Calculated properties

Q: What does DFT (r2SCAN) give for tetragonal scheelite BiVO4 (No. 88) ([001] axis strained uniaxially by +1%)?
A: The mean atomic volume is 12.8 A^3/atom.
As measured, unstrained BiVO4 (Pbcn) has a volume of 13.51 Å³/atom (diffraction).

Task: estimate the HISS result for monoclinic FePtNi10 (No. 12) ([010] axis strained uniaxially by -0.8%).
Answer: mean atomic volume 11.7 A^3/atom

Q: What does DFT (LDA) give for T′-phase La2CuO4 (ε_biax = +2% in the (110) plane)?
A: The mean atomic volume is 14.3 A^3/atom.
Experiment gives unstrained La2CuO4 (Cmce) a volume of 13.58 Å³/atom (diffraction).

Q: What does hybrid DFT (HSE06) give for D022 NbAl3 (I4/mmm)?
A: The mean atomic volume is 15.7 A^3/atom.

Q: What does PET-MAD-S 1.6 (machine-learned potential) give for PtAu2Zn3 (P4/mmm)?
A: The mean atomic volume is 15.2 A^3/atom.

Task: estimate the HSE12s result for cubic MgTiPtZn (No. 216).
Answer: mean atomic volume 15.5 A^3/atom

Q: What does MACE-MPA-0+D3(BJ) (machine-learned potential) give for Rb2NaIrCl6 (Fm-3m)?
A: The mean atomic volume is 26.3 A^3/atom.

Q: What does PET-OMat-S+D3(BJ) (machine-learned potential) give for CuAu-ordered GaP0.5As0.5?
A: The mean atomic volume is 21.5 A^3/atom.

Q: What does DFT (r2SCAN) give for Heusler Co2MnGa (Fm-3m) (+0.8% uniaxial strain along [110])?
A: The mean atomic volume is 11.5 A^3/atom.

Task: estimate the MACE-MPA-0 (machine-learned potential) result for rhombohedral LaNi2Si (No. 166).
Answer: mean atomic volume 17.6 A^3/atom
In the lab, it shows a volume of 17.63 Å³/atom (293 K, diffraction).

Task: estimate the DFT (PBEsol) result for tetragonal Mg2ZnO3 (No. 139) ([001] axis strained uniaxially by +1.6%).
Answer: mean atomic volume 9.6 A^3/atom

Task: estimate the r2SCAN+D3(BJ) result for trigonal CsGeAs (No. 156).
Answer: mean atomic volume 30.7 A^3/atom